Calculated properties

| Formula | Space group | Case | measured | Method | Theoretical E_g [eV] |
|---|---|---|---|---|---|
| NiAg3 | No. 123 | - | - | r2SCAN | 0.0 |
| Ag2TeO3 | No. 28 | - | - | PBE | 1.5 |
| Cd4SSeTe2 | Pm | at 4 GPa | - | HSE06 | 1.1 |
| Ti2NbCN2 | No. 164 | - | - | PBEsol | 0.0 |
| Cu3Au-type Pd3Sn | - | - | - | HSEsol | 0.0 |
| gamma-Ge3N4 | No. 227 | - | - | PBE | 2.2 |
| InGaP2 | No. 156 | - | InGaP2 (phase not stated): band gap 1.83 eV (p-type) | HSE06@PBE | 1.3 |
| CuHfF6 | No. 2 | +4.5% shear strain between [100] and [010] | - | WC | 0.0 |
| Cl | - | 2D sheet | - | HSE06 | 0.0 |
| GaAlNAs | No. 156 | +1.5% uniaxial strain along [0001], other dimensions held | - | PBE | 0.0 |
| In8Te3Se3S2 | P3m1 | +1.2% uniaxial strain along [1-100] | - | HSE06@PBE | 0.3 |
| Ta6NbC7 | No. 71 | +1% biaxial strain in the (010) plane | - | r2SCAN | 0.0 |
| RuNiSi2 | No. 4 | -2% biaxial strain in the (001) plane | - | PBEsol | 0.0 |
| Sn3Sb4 | No. 220 | at 3 GPa | - | HSE06 | 0.0 |
| TiTaCoAl3 | Amm2 | +2.25% biaxial strain in the (010) plane | - | r2SCAN | 0.0 |
| half-Heusler MgCuBi | - | +2.25% biaxial strain in the (110) plane, other dimensions held | - | r2SCAN | 0.0 |
| Cs3Rb | Fm-3m | - | - | PBE | 0.0 |
| Ga5AlN6 | No. 146 | -2.4% biaxial strain in the (0001) plane | - | r2SCAN | 2.8 |
| KMgAs | P4/nmm | - | - | GW (G0W0@PBE) | 1.8 |
| HfTiZr2O8 | No. 121 | - | - | PBE | 3.4 |
| RuNiGeSi | No. 11 | +3% biaxial strain in the (010) plane | - | PBEsol | 0.0 |
| Y3CF5 | No. 189 | at 6 GPa | - | HSE06@PBE | 1.9 |
| NiO | No. 129 | on the lattice of SnO | unstrained NiO (phase not stated): band gap 3.7 eV (from high-temperature measurements, conductivity and photoconductivity) | vdW-DF2 | 0.0 |
| cubic SrTiO3 | Pm-3m | -0.8% biaxial strain in the (001) plane | unstrained SrTiO3 (Pm-3m): band gap 3.2 eV (298 K) | GW (G0W0@PBE) | 3.4 |
| Li4Cd2SnGeS8 | No. 6 | at 1 GPa | - | PBE0@PBE | 3.9 |
| Ti2IrNiSi2 | No. 11 | - | - | r2SCAN | 0.0 |
| ZrHfS4 | R-3m | - | - | PBEsol | 0.0 |
| Ge3Si5 | No. 156 | -1.5% biaxial strain in the (0001) plane | - | LDA | 0.2 |
| Cd3SeTe2 | No. 164 | at 1.5 GPa | - | PBE | 0.0 |
| MgZnO2 | P3m1 | at 6 GPa | Mg0.5Zn0.5O (alloy): band gap 4.5 eV (film) | GW (G0W0@PBE) | 3.8 |
| CdZnTe2 | No. 115 | -0.8% uniaxial strain along [001] | - | PBEsol | 0.9 |
| Pb3Ge2Se5 | No. 166 | at 2 GPa | Pb0.6Ge0.4Se (alloy, Fm-3m) at ambient pressure: band gap 0.4 eV (295 K, optical absorption edge) | PBE | 0.0 |